Computed values

PBE+D3(BJ) gives Bi<sub>2</sub>InSbTe<sub>3</sub>Se<sub>3</sub> in Cm an a-axis lattice constant of 19.74 angstrom, a length of lattice vector b of 4.201 angstrom, a c-axis length of 7.315 angstrom, a ρ<sub>calc</sub> of 7.076 g/cm3, a nearest-neighbor distance averaged over all atoms of 2.861 angstrom and a lattice angle β of the conventional cell of 99.59 degrees.
r2SCAN predicts that Sn substituting for Ga in Ga2AlN3 in Imm2 (5.56% Sn) has an a-axis lattice constant of 3.169 angstrom, a length of lattice vector b of 9.511 angstrom, a c-axis length of 4.479 angstrom, a ⟨d<sub>NN</sub>⟩ (dopant site, 4-fold coordination) of 2.073 angstrom and a volumetric strain based on volume per atom of 1.839 %.
PBEsol gives Ni<sub>2</sub>AuInBi in P3m1 an a-axis lattice constant of 4.361 angstrom, a c-axis length of 5.389 angstrom, a ρ<sub>calc</sub> of 11.94 g/cm3, a nearest-neighbor distance averaged over all atoms of 2.618 angstrom and a minimum interatomic distance of 2.608 angstrom.
PBEsol predicts that P<sub>O</sub> (6-fold site) in Li<sub>3</sub>Fe<sub>3</sub>TeO<sub>8</sub> in R-3m (12.5% P substitution) has an a-axis lattice constant of 6.035 angstrom, a c-axis length of 15.78 angstrom, a ⟨d<sub>NN</sub>⟩ (dopant site, 6-fold coordination) of 2.324 angstrom and a volumetric strain based on volume per atom of 7.359 %.
PBE gives MnP-type VAs an a-axis lattice constant of 5.867 angstrom, a length of lattice vector b of 3.343 angstrom, a c-axis length of 6.278 angstrom, a ρ<sub>calc</sub> of 6.790 g/cm3, a nearest-neighbor distance averaged over all atoms of 2.437 angstrom and a minimum interatomic distance of 2.437 angstrom. Experiment gives it a = 5.85, b = 3.366, c = 6.289 Å (powder X-ray diffraction, on the paper's own axes) and a density of 6.28 g/cm³.
rev-vdW-DF2 predicts that Cr<sub>Hf</sub> in WHfS<sub>2</sub>Se<sub>2</sub> in P3m1 (on 1 of 4 sublattice sites) has an a-axis lattice constant of 3.354 angstrom, a c-axis length of 12.60 angstrom, a ⟨d<sub>NN</sub>⟩ (dopant site, 6-fold coordination) of 2.455 angstrom and a volumetric strain based on volume per atom of -3.013 %.
PBE predicts that Ru<sub>6</sub>Ga<sub>5</sub>Al in Pmmm has an a-axis lattice constant of 3.022 angstrom, a length of lattice vector b of 6.047 angstrom and a c-axis length of 9.070 angstrom.
PBE+D3(BJ) gives Cr substituting for Mo (site 3 of 3) in WMo3S8 in Pmm2 (16.7% Cr) (remark: doubtful) an a-axis lattice constant of 3.137 angstrom, a length of lattice vector b of 12.08 angstrom, a c-axis length of 5.433 angstrom, a ⟨d<sub>NN</sub>⟩ (dopant site, 6-fold coordination) of 2.320 angstrom and a volumetric strain based on volume per atom of -1.113 %.
PBEsol predicts that C<sub>N</sub> (site 2 of 2) in β-Si<sub>3</sub>N<sub>4</sub> (on 1 of 16 sublattice sites) has an a-axis lattice constant of 7.690 angstrom, a c-axis length of 2.906 angstrom, a ⟨d<sub>NN</sub>⟩ (dopant site, 3-fold coordination) of 1.815 angstrom and a volumetric strain based on volume per atom of 1.433 %.
PBEsol gives Ta<sub>W</sub> in HfWO<sub>5</sub> in Pmma (on 1 of 4 sublattice sites) an a-axis lattice constant of 7.400 angstrom, a length of lattice vector b of 3.838 angstrom, a c-axis length of 6.245 angstrom, a ⟨d<sub>NN</sub>⟩ (dopant site, 6-fold coordination) of 1.967 angstrom and a volumetric strain based on volume per atom of 1.414 %.
r2SCAN predicts that V substituting for Hf (site 3 of 3) in Hf3Zr3N4O6 in Cm (11.1% V) has an a-axis lattice constant of 10.49 angstrom, a length of lattice vector b of 4.016 angstrom, a c-axis length of 10.60 angstrom, a ⟨d<sub>NN</sub>⟩ (dopant site, 6-fold coordination) of 2.063 angstrom and a volumetric strain based on volume per atom of -1.138 %.
PBE gives Ca<sub>Sr</sub> (12-fold site) in Ba<sub>3</sub>Sr<sub>3</sub>Pb<sub>2</sub>O<sub>2</sub> in P-4m2 (16.7% Ca substitution) an a-axis lattice constant of 5.377 angstrom, a c-axis length of 10.72 angstrom, a ⟨d<sub>NN</sub>⟩ (dopant site, 2-fold coordination) of 2.522 angstrom and a volumetric strain based on volume per atom of -1.067 %.
PBE gives ordered Zr<sub>1.5</sub>Ti<sub>0.5</sub>N in Amm2 an a-axis lattice constant of 3.242 angstrom, a length of lattice vector b of 7.677 angstrom and a c-axis length of 7.349 angstrom.
PBEsol predicts that S substituting for C in La3InC in Pm-3m (12.5% S) has an a-axis lattice constant of 5.206 angstrom, a ⟨d<sub>NN</sub>⟩ (dopant site, 6-fold coordination) of 2.755 angstrom and a volumetric strain based on volume per atom of 2.389 %.
PBEsol gives rock salt SnTe in Fm-3m an a-axis lattice constant of 6.289 angstrom. In the lab, SnTe (Fm-3m) shows a = 6.33 Å (rock-salt, 300 K).
PBE+D3(BJ) predicts that P<sub>Te</sub> in Sb<sub>2</sub>Se<sub>2</sub>Te in R-3m (on 1 of 7 sublattice sites) has an a-axis lattice constant of 4.070 angstrom, a c-axis length of 28.50 angstrom, a ⟨d<sub>NN</sub>⟩ (dopant site, 6-fold coordination) of 2.877 angstrom and a volumetric strain based on volume per atom of -2.219 %.